DFT results

According to r2SCAN+U, Cu8MgMn7O16 in P-1 has a formation energy of -1.5 eV per atom.

According to HSE06, Mn3 O6 W1 in R3̄ has a net magnetic moment of 0.0 μB per atom.

At the r2SCANh level, Bi3 In1 O6 in P1̄ (spin-unpolarized) shows a calculated least direct gap of 3.30 eV and a density of 8.36 g/cm³.

According to r²SCAN, Mo1 Pd1 Si1 in Pnma has a net magnetic moment of 0.0 μB per atom.

At the r²SCAN level, an interstitial P atom in Ca1 Gd4 O7 in P1̄ shows a binding energy of one added P atom of -3.12 eV, a volume that one added P atom takes up of 13.3 Å³ and a change of the cell's net moment with one P atom added of -1 μB.

According to r²SCAN, Hg3 Mg4 Sn1 in P4/mmm has a net magnetic moment of 0.0 μB per atom.

According to LDA, Ba1 Mg17 Y1 in R3m has a volume of 24 Å³ per atom.

At the r2SCAN+rVV10 level, B12 Ni1 O54 S11 in P1 shows a shear modulus of 38 GPa and a Young's modulus of 87 GPa.

According to r²SCAN, Na5 P12 Ru19 in P6̄2m (remark: the magnetic order is undecided) has a largest atomic moment of 0.26 μB, a magnetisation of 0.04 T, a size of the spin polarisation at Fermi level of 11 % and a lead of parallel spins over the best other order of 3 meV per magnetic atom.

At the r2SCAN+rVV10 level, the (101) surface of ScGe in Cmcm shows a work function of 4.2 eV.

At the HSE06, as a correction to r2SCAN level, the (001) facet of O3 Pb1 Ti1 in Pbam (against: GaAs) (remark: from the mean of two faces 1.1 eV apart; the crystal distorts in a learned potential) shows an ionisation energy by HSE06 of 5.58 eV and an electron affinity by HSE06 of 2.88 eV. As measured, O3 Pb1 Ti1 (P4mm) has an ionisation energy of 6.9 eV (valence band maximum relative to vacuum).

At the r²SCAN level, Ag1 Ga1 Se5 Zn3 in P1 shows an electronic permittivity by r2SCAN of 6.78.

At the r²SCAN level, the (121) surface of HgZn15Si8O32 in P1 shows a surface energy of 0.8 J/m².

At the HSEsol level, Cr1 Pb15 Te16 in Im3̄m shows a density of 8.25 g/cm³ and an energy above competing phases of 28 meV/atom.

According to HSE06, as a correction to r2SCAN+rVV10, the (0001) facet of Al1 Ge1 Po1 in R3̄m has an ionisation energy by HSE06 of 4.31 eV and an electron affinity by HSE06 of 3.71 eV.

According to r²SCAN, Ir1 Zn1 in Pm3̄m has a density of 15.81 g/cm³, a cohesive energy of 4.47 eV/atom and a states at Fermi level of 0.788 per eV per atom.

According to G0W0 with spin-orbit coupling, Be1 Cd4 Te5 in R3m has a calculated band gap of 1.7 eV.

According to r²SCAN, NaSrZrSbO6 in F-43m has a formation energy of -2.7 eV per atom.

According to HSE06, Mg2 Mn1 O6 W1 in P2₁/c has a calculated band gap of 2.5 eV.

According to r2SCAN+rVV10, Na1 S4 Y1 in P4/nbm has a density of 3.28 g/cm³, an energy above competing phases of 36 meV/atom and a cohesive energy of 4.36 eV/atom.

According to r²SCAN, the (510) surface of Fe3Co7 in C2/m has a work function of 4.8 eV.

At the r²SCAN level, Sr3Hg3Sn2 in Cmcm shows a mean energy of a set of vacancies of 1.03 eV.

According to r²SCAN, C6 F1 Ta3 V6 in P3̄1m (spin-unpolarized) has a density of 9.07 g/cm³, a cohesive energy of 6.79 eV/atom and a states at Fermi level of 0.574 per eV per atom.

According to r²SCAN, Sc2PtGe in P21/m (species: CH4 H2) has an energy given off on taking up CH4 of 1.37 eV per molecule, a mass that the first step takes up as CH4 of 1.5 %, an energy given off on taking up H2 of 1.13 eV per molecule and a mass that the first step takes up as H2 of 0.56 %.

According to the study of doping limits (r2SCAN, against HSE06's band edges), Ag6SiO4(SO4) in I41/amd has a p-type doping limit above the valence-band top of -0.33 eV and a n-type doping limit below the conduction-band bottom of -0.51 eV.

According to r²SCAN, the (111) facet of Cu2 Mg1 in Fd3̄m has a surface energy of 1.4 J/m².

According to r2SCAN+rVV10, the (111) facet of C1 Ce1 P1 Ru2 in Cmcm has a surface energy of 2.0 J/m².

At the r2SCAN+rVV10 level, O1 Pb1 Sc3 in Pm3̄m shows a net magnetic moment of 0.0 μB per atom.

According to r²SCAN, CaGeO3 wollastonite in P-1 has a volume of 14 Å³ per atom. Experimentally, it has a volume of 14.31 Å³/atom (diffraction).

At the HSE06 level, Sn6SiO8 in F-43m shows a calculated least direct gap of 2.56 eV.

At the r2SCAN+rVV10 level, As3 Cd2 Sb1 Si2 in C2 shows a volume of 25 Å³ per atom.

At the HSE06+D3 level, Hg2CdSe2S in Cmc21 shows a calculated least direct gap of 0.67 eV, a calculated band gap with spin-orbit coupling of 0.59 eV, a density of 7.24 g/cm³ and an energy above competing phases of 23 meV/atom.